We ran PBE+D3(BJ) on a free-standing 2D crystal of Ga3InSe2S2 in Pm (1 layer thick) and found that its electron affinity χ is 4.0 eV.

We ran DFT-r2SCAN on polar orthorhombic zirconia(0 1 0) surface (film thickness 15.3 Å) and found that its electron affinity χ is 3.4 eV. As measured, ZrO2 (phase not stated) has an electron affinity of 2.07 eV.

When a free-standing 2D crystal of B4N3P in R-3m (1 layer thick) is calculated with PBE+D3(BJ) (remark: doubtful), the electron affinity χ is 2.7 eV.

When a free-standing 2D crystal of BN (boron nitride) in Fmm2 (thickness of 5 layers) is calculated with revPBE, the electron affinity χ is 1.4 eV. As measured, BN (cubic, F-43m) has an electron affinity of -0.3 eV.

We ran HSE06@PBE on the (1 1 0) surface plane of sphalerite (zinc sulfide) (film thickness 7.7 Å) and found that its electron affinity χ is 3.4 eV. Experimentally, it has an electron affinity of 3.8 eV ((110) face, photoemission ionisation energy minus band gap).

When 2H-silicon carbide(10-10) surface in P6_3mc (slab thickness 8.0 Å, H-passivated) is calculated with rev-vdW-DF2, the electron affinity χ is 2.1 eV.

We ran vdW-DF-C09 on Ga3P2As(1 0 0) surface in I-4m2 (film thickness 7.8 Å) and found that its electron affinity χ is 4.0 eV.

When the (1 0 0) surface plane of Ga2S3 (gallium(III) sulfide) in Imm2 (film thickness 9.1 Å) is calculated with PW91, the electron affinity χ is 4.0 eV.

We ran revPBE+D3(BJ) on rock-salt cesium bromide(0 0 1) surface in Fm-3m (film thickness 3.6 Å) and found that its electron affinity χ is 1.2 eV.

When AlScY2O6(11-20) surface in P-6m2 (film thickness 7.0 Å) is calculated with DFT (LDA), the electron affinity χ is 2.3 eV.

We ran DFT (LDA) on zinc-blende cadmium sulfide(1 1 0) surface in F-43m (film thickness 12.5 Å) and found that its electron affinity χ is 4.8 eV. In experiments on CdS (P63mc), the electron affinity is 4.5 eV (approximate value).

We ran DFT-PBE on ZB gallium arsenide(1 1 0) surface (film thickness 16.3 Å) and found that its electron affinity χ is 4.2 eV. In experiments on the (110) surface of GaAs (F-43m), the electron affinity is 4.07 eV (single crystal, (110) face, photoelectric threshold minus gap).

When a free-standing 2D crystal of Sn3ZrSe8 in P-3m1 (thickness of 2 layers) is calculated with revTPSS, the electron affinity χ is 5.8 eV.

We ran PBE+U on AlCoO3(11-20) surface in R-3 (film thickness 9.6 Å) and found that its electron affinity χ is 5.6 eV.

We ran DFT-PBEsol on the (010) surface of Sb4Se3Te3 in C2/m (8.3 Å film) and found that its electron affinity χ is 4.2 eV.

We ran HSE03 on AlGaIn3P5(11-20) surface in R3m (film thickness 4.0 Å) and found that its electron affinity χ is 3.5 eV.

We ran HSE06@PBE on Cs2O6BrCl(0 1 0) surface in Cm (film thickness 9.6 Å) and found that its electron affinity χ is 1.7 eV.

We ran optB88-vdW on a free-standing 2D crystal of o-silicon phosphide (thickness of 2 layers) and found that its electron affinity χ is 4.1 eV.

When the (010) surface of Ga5P4As in Cm (7.9 Å film) is calculated with PBE0@PBE, the electron affinity χ is 3.4 eV.

When AuPS4(1 0 0) surface in I-4 (film thickness 16.4 Å) is calculated with DFT-PBEsol, the electron affinity χ is 5.2 eV.

When Br substituting for Cl in a sheet of ZrNCl (1 in 8) is calculated with HSE06@PBE (remark: doubtful), the electron affinity χ is 3.9 eV.

We ran DFT (LDA) on a free-standing 2D crystal of MnS2 (manganese disulfide) in P-1 (1 layer thick) and found that its electron affinity χ is 5.2 eV.

When the (001) surface of alpha-cristobalite SiO2 in P41212 (10.7 Å film) is calculated with HSEsol, the electron affinity χ is 4.0 eV. In experiments on SiO2 (amorphous), the electron affinity is 0.9 eV (298 K).

When In2NP(1 1 0) surface in Pmc2_1 (film thickness 6.6 Å) is calculated with r2SCAN+D4, the electron affinity χ is 4.2 eV.